Within r2SCAN, Mn3 Mo1 Te4 (#215) (remark: doubtful) is found to have an electronic density of states near the Fermi level (within about 0.2 eV) of 0.676 states/eV per atom, a degree of spin polarisation around E$_{F}$ of -99.99 % and a maximum local spin moment of 4.138 μB.
Within PBEsol, N2 Sr1 Zr1 (#166) (remark: without LO-TO splitting) is found to have a highest phonon wavenumber at q = 0 (without LO–TO splitting) of 586 cm-1.
Within LDA+SOC, Ni5 U1 (#216) is found to have a cell volume per atom of 12.0 A^3/atom.
Within PBEsol, Cu2 La2 Mg1 (#71) is found to have a cell volume per atom of 23.0 A^3/atom. Measurements on Cu2 La2 Mg1 (P4/mbm) find a volume of 24.86 Å³/atom (diffraction).
Within HSE06@PBE, Na4HgP2 (R-3m) is found to have a calculated band gap E$_{g}$ of 1.60 eV.
Within r²SCAN+D3(BJ)-ATM+SOC, NbPd2 (Immm) (+2% uniaxial strain along [100]) is found to have an electronic density of states near the Fermi level (within about 0.2 eV) of 0.597 states/eV per atom and a ⟨v$_{F}$⟩ of 5.281 10⁵ m/s.
Ni6 Zr7 (#166) was studied in r2SCAN, where its D$_{calc}$ equals 7.699 g/cm³, its mean distance to the closest neighbouring atom equals 2.659 Å, its a-axis lattice constant equals 5.169 Å, its cell parameter along the c axis equals 27.70 Å and its mean first-shell distance at the Zr site equals 2.991 Å.
Within PBEsol, Fe2 Mn1 (#69) is found to have an a-axis lattice constant of 2.760 Å, a b of 3.914 Å, a cell parameter along the c axis of 11.90 Å, a D$_{calc}$ of 8.610 g/cm³, a mean distance to the closest neighbouring atom of 2.394 Å and a min. Mn–1NN distance of 2.394 Å.
Within LDA, F8 Hf1 In2 (#12) is found to have an E$_{f}$ of -3.19 eV atom⁻¹.
Al2 Ir2 Mn1 Ni1 Zr2 (#42) was studied in MACE-MPA-0 (machine-learned potential) (remark: without LO-TO splitting), where its highest phonon wavenumber at q = 0 (without LO–TO splitting) equals 310 cm-1.
Fe2 O12 Se3 (#14) was studied in HISS (remark: not the ground state), where its maximum local spin moment equals 4.293 μB.
Ag1 O8 P2 Rh1 (#12) ((001) biaxial strain, ε = +2%) was studied in HSE06, where its maximum local spin moment equals 0.643 μB.
As1 Ca1 Mg1 P1 Sr1 (#36) ((100) biaxial strain, ε = +1.2%) was studied in HSE06, where its calculated minimum vertical band gap equals 2.186 eV, its E$_{strain}$ equals 1.877 meV atom⁻¹ and its half-trace of the in-plane stress tensor (compression negative) equals 1.020 GPa.
Within PET-OMAD-S (machine-learned potential), Cd2Mg4Se3S3 (P1) (remark: without LO-TO splitting) is found to have a highest phonon wavenumber at q = 0 (without LO–TO splitting) of 337 cm-1.
CoPd3Ge2 (P3m1) was studied in OFR2, where its electronic density of states near the Fermi level (within about 0.4 eV) equals 0.497 states/eV per atom, its degree of spin polarisation around E$_{F}$ equals -14.92 % and its maximum local spin moment equals 1.340 μB.
Within AM05+U, DyCsSe2 (R-3m) (remark: doubtful: the run may have ended in a false, metastable or unconverged electronic or spin state) is found to have a net magnetic moment μ of 1.24 μB/atom.